Simulation summary

formula  space group  system  functional  result  experimental value
cubic BAs  F-43m  +3% biaxial strain in the (001) plane  PET-OMat-S (machine-learned potential)  ΔE vs. the undeformed cell 20.55 meV atom⁻¹; avg. in-plane stress (+ = tension) 7.569 GPa  -
cubic strontium dichloride  -  +1% biaxial strain in the (001) plane  LAK  ΔE vs. the undeformed cell 1.163 meV atom⁻¹; avg. in-plane stress (+ = tension) 0.847 GPa  -
Nb$_2$CN  P4/mmm  -  DFT-LDA  V/N 11 Å³/atom  -
anatase titanium(IV) oxide  I4$_1$/amd  -  Buckingham (force field)  V/N 11 Å³/atom  volume 11.36 Å³/atom (diffraction)
β-LiAl  Fd-3m  +1% uniaxial strain along [110]  DFT-LDA  V/N 15 Å³/atom  -
ilmenite-type MgGeO3  R-3  at 8 GPa  BLYP  orientationally averaged effective hole mass (harmonic average) 1.995 m0  -
C54 TiSi2  Fddd  +1.5% uniaxial strain along [010]  DFT (PBEsol)  electronic density of states near the Fermi level (within about 0.2 eV) 0.368 states/eV per atom; directionally averaged bare plasma frequency 5.138 eV; orientationally averaged ρλ figure of merit 12.12 10⁻¹⁶ Ω m²; ΔE vs. the undeformed cell 3.113 meV atom⁻¹; σ (uniaxial, tension positive) 4.681 GPa  unstrained TiSi2 (Fddd): plasma energy 4.2 eV (optical)
yttrium hypocarbide (Y$_2$C)  R$\bar{3}$m  +4.5% biaxial strain in the (0001) plane  DFT (PBE)  calculated band gap 0.0 eV  unstrained Y2C (R-3m): band gap 0 eV (metallic, no gap)